DFT results

According to SevenNet-0 (machine-learned potential), VIr2Se6 (space group C2/m) has an atomic volume of 20 A^3/atom.
At the DFT-PBEsol level, FePtNi4 (space group P2/m, no. 10) shows an atomic volume of 11 A^3/atom.
At the DFT-PBEsol level, ordered Sr0.5Ca0.5Mg3 (space group P4/mmm, no. 123) shows an atomic volume of 27 A^3/atom.
Experiment gives Pt3Ga (P4/mbm) a volume of 14.76 Å³/atom (diffraction). At the DFT-r2SCAN level, Pt3Ga (space group I4/mcm, no. 140) shows an atomic volume of 15 A^3/atom.
At the DFT-PBEsol level, Zr2TiNb2N5 (space group I4mm, no. 107) shows an atomic volume of 11 A^3/atom.
At the DFT-PBEsol level, K2MgGeSe4 (space group I-42m, no. 121) shows an atomic volume of 26 A^3/atom.
According to DFT-PBEsol, HfTiNbPd (space group P4mm, no. 99) has an atomic volume of 17 A^3/atom.
According to DFT-PBEsol, Mn2AlZn (space group P4/mmm) has an atomic volume of 13 A^3/atom.
At the DFT-PBEsol level, CuZnAs (space group P-3m1, no. 164) shows an atomic volume of 17 A^3/atom.
At the DFT-r2SCAN level, caesium hexafluoroplatinate(IV) (space group P-3m1, no. 164) shows an atomic volume of 19 A^3/atom.
According to DFT-HSE06, TaIrO4 (space group C2/m, no. 12) has an atomic volume of 13 A^3/atom.
According to DFT-HSE06, BaRa3Te4 (space group Pm-3m, no. 221) has an atomic volume of 47 A^3/atom.
According to PET-OMat-S (machine-learned potential), LaCo2AsN (space group Cmcm) has an atomic volume of 15 A^3/atom.
At the PET-MAD-S 1.6 (machine-learned potential) level, SrInAlGe2 (space group P3m1, no. 156) shows an atomic volume of 25 A^3/atom.
According to DFT-PBEsol, IrRh2In4 (space group R-3m, no. 166) has an atomic volume of 18 A^3/atom.
According to DFT-PBEsol, Cu2Co8Ni (space group C2/m, no. 12) has an atomic volume of 11 A^3/atom.
At the DFT-PBEsol level, PdTl2Br6 (space group Fm-3m, no. 225) shows an atomic volume of 29 A^3/atom.
Experiment gives SnO2 (P42/mnm) a volume of 11.92 Å³/atom (diffraction). At the DFT-r2SCAN level, rutile tin(IV) oxide shows an atomic volume of 12 A^3/atom.
At the r2SCAN+SOC level, Ti2PdGe2 (space group P4/mbm, no. 127) shows an atomic volume of 16 A^3/atom.
At the DFT-PBEsol level, LaY3Ag2 (space group P4/mmm) shows an atomic volume of 26 A^3/atom.
At the DFT-HSE06 level, Lu2S3O (space group Cm) shows an atomic volume of 20 A^3/atom.
According to DFT-PBEsol, IrRu3Pt2Ni2Si8 (space group Cm) has an atomic volume of 13 A^3/atom.
At the MACE-MPA-0 (machine-learned potential) level, LaRuGe3 (space group I4mm) shows an atomic volume of 20 A^3/atom.
At the PET-OMat-S (machine-learned potential) level, GaAl3AsPSb2 (space group Cm) shows an atomic volume of 26 A^3/atom.
At the DFT-PBEsol level, Rb2TiSb2 (space group Ibam, no. 72) shows an atomic volume of 39 A^3/atom.
At the r2SCAN+D3(BJ)-ATM level, Ti3Au3Zn3AlGa2 (space group P-1, no. 2) shows an atomic volume of 15 A^3/atom.
According to DFT-r2SCAN, Cd5S3SeTe (space group Imm2, no. 44) has an atomic volume of 28 A^3/atom.
According to B3PW91, InO (space group I4/mmm) has an atomic volume of 18 A^3/atom.
At the r2SCAN+D3(BJ)-ATM level, orthorhombic lanthanum yttriate shows an atomic volume of 15 A^3/atom.
According to DFT-r2SCAN, ordered NiGa0.8Al0.2 (space group P4/mmm, no. 123) has an atomic volume of 12 A^3/atom.
According to vdW-DF2, Ti3TaNb2GeSi2 (space group Amm2, no. 38) has an atomic volume of 17 A^3/atom.
According to DFT-PBEsol, La8AgCu2 (space group C2/m, no. 12) has an atomic volume of 29 A^3/atom.